Computed values

AlBN2 (Pmc21), under biaxial strain of -2.4% in the (100) plane; HSE06; computed bandgap: 6.0 eV
MgYZnGa (F-43m), same cell size and shape as MgYAuGa; PBEsol; DOS within ~0.2 eV of E_F: 0.240 states/eV per atom; average v_F: 5.708 10⁵ m/s; direction-averaged ω_p: 4.269 eV; ρ × λ (directional average): 20.32 10⁻¹⁶ Ω m²
Mo2PtCu (Pmm2); SevenNet-0 (machine-learned potential) (remark: without LO-TO splitting); ω_max(Γ): 198 1/cm
ZnInAlSeS3 (P1); r2SCAN; computed bandgap: 2.4 eV
α-beryllium sulfate, under 3 GPa; PET-MAD-S 1.6 (machine-learned potential); orientation-averaged phonon thermal conductivity at 300 K: 21.25 W m⁻¹ K⁻¹; lattice contribution to the thermal conductivity normal to the c axis at 300 K: 21.29 W m⁻¹ K⁻¹; c-axis phonon thermal conductivity κ_ph at T = 300 K: 21.18 W m⁻¹ K⁻¹; average lattice thermal conductivity of the isotopically pure crystal at 300 K: 21.32 W m⁻¹ K⁻¹
Rh5Al (P4/mmm); r2SCAN; ab-plane electron-phonon resistivity at 300 K: 12.24 uOhm cm; ρ_ph(300 K) along c: 19.85 uOhm cm; λ_e-ph: 0.428; electronic mean free path ℓ at 300 K: 4.921 nm
InBPAs (Pmm2); LDA; DOS within ~0.2 eV of E_F: 0.099 states/eV per atom; G_H: 43.66 GPa; modulus of elasticity (Hill average): 113.8 GPa; VRH Poisson's ratio: 0.303; calculated Vickers hardness (empirical relation): 6.593 GPa; v_L (polycrystal): 5.411 km/s
Ga3AlAs4 (R3m); r2SCAN; cell volume per atom: 23 Å^3/atom
WNb2S2Se4 (P3m1); rVV10; enthalpy of formation: -0.7 eV/atom
TaRuN2 (P321); r2SCAN; density ρ: 11.64 g/cm3; average distance from each atom to its closest neighbor: 2.032 Å; lattice constant a: 5.200 Å; cell parameter along the c axis: 5.666 Å; average first-shell bond length around the Ru site: 2.120 Å
Ta6NiPt (Pm-3); PBEsol; G_H: 105.6 GPa; modulus of elasticity (Hill average): 275.1 GPa; largest normal-mode wavenumber at the simulation cell's Brillouin-zone center: 264.0 1/cm; mixing energy relative to Ta3Pt and Ta3Ni in the Pm-3n structure: -2.975 meV atom⁻¹; VRH Poisson's ratio: 0.302; v_L (polycrystal): 4.700 km/s
Ga5Sb3Te3 (Pmm2); r2SCAN; cell volume per atom: 31 Å^3/atom
SrZrP2O8 (P-3m1); r²SCANh+SOC; cell volume per atom: 14 Å^3/atom
MgHf3N4 (Pm-3m), +3.6% [001]/[110] shear strain; LAK; DOS within ~0.2 eV of E_F: 0.142 states/eV per atom; energy difference ΔE with respect to the unstrained lattice: 8.104 meV atom⁻¹; shear stress: 6.384 GPa
Ag4ICl3 (Pm-3m); vdW-DF3-opt2; enthalpy of formation: -0.5 eV/atom
BaB2SiSe6 (P1); HLE17 (remark: doubtful); hole effective mass (harmonic mean over directions): 1.823 m_e
epsilon-Ag3Sn, ε_[010] = -0.75%, uniaxial; HSE06; lowest Γ-point phonon frequency excluding acoustic modes (imaginary reported as negative): 61.83 1/cm
Y3AuCu2 (P4/mmm); HSE12; DOS within ~0.2 eV of E_F: 0.429 states/eV per atom
PtCuGa4 (P4/mmm); SOGGA; DOS within ~0.2 eV of E_F: 0.312 states/eV per atom
HfMoGe4 (C2/m), same cell size and shape as NbMoGe4; r2SCAN (remark: without LO-TO splitting); ω_max(Γ): 242 1/cm
TaNb2Mo3 (P4/mmm); MS-B86bl; DOS within ~0.2 eV of E_F: 0.594 states/eV per atom
Rb2LuInI6 (Fm-3m); r2SCAN; enthalpy of formation: -1.5 eV/atom
CuAu-ordered copper indium sulfide, under biaxial strain of -1% in the (001) plane; PBEsol (remark: without LO-TO splitting); ω_max(Γ): 308 1/cm; vs experiment: unstrained CuInS2 (I-42d): highest zone-centre phonon 328 cm⁻¹ (infrared spectroscopy)
Y2O2BrI (P4mm); rVV10 (remark: without LO-TO splitting); ω_max(Γ): 513 1/cm
Sc5Co4Ni (P4/mmm); PBEsol; magnetic moment per atom: 0.0 μ_B/atom
4Hb-tantalum disulfide, under biaxial strain of -1.5% in the (11-20) plane; r²SCAN+D3(BJ); cell parameter along the c axis: 23.41 Å; density ρ: 7.262 g/cm3; average distance from each atom to its closest neighbor: 2.451 Å; shortest S–neighbor distance in the first coordination shell: 2.449 Å; longest S–X distance (X = first-shell neighbor): 2.468 Å; out-of-plane strain ε_⊥ for the (11-20) orientation: 0.542 %; vs experiment: unstrained TaS2 (2s, P63/mmc): density 6.93 g/cm³ (x-ray); unstrained TaS2 (4Hb, P63/mmc): a = 3.332, c = 23.62 Å
CaMg5As4 (P-3m1), under biaxial strain of -1.5% in the (10-10) plane; PBEsol; cell volume per atom: 22 Å^3/atom
Cd2Zn4TeSSe4 (P1); HSE06; computed bandgap: 1.9 eV
Ga4AlSb5 (Imm2); r2SCAN; lowest Γ-point phonon frequency excluding acoustic modes (imaginary reported as negative): 49.98 1/cm
fluorite-type SrCl2 (Fm-3m), -4.5% biaxial strain in the (001) plane, other dimensions held; GW (G0W0@PBE); computed minimum direct band gap: 7.724 eV; vs experiment: unstrained SrCl2 (Fm-3m): band gap 7.5 eV
Li2BaSiO4 (lithium barium orthosilicate) (I-42m); r2SCAN; conduction-band effective mass: 0.51 m_e
Sc2PN (P4/mmm), under 1.5 GPa; optB88-vdW (remark: without LO-TO splitting); ω_max(Γ): 452 1/cm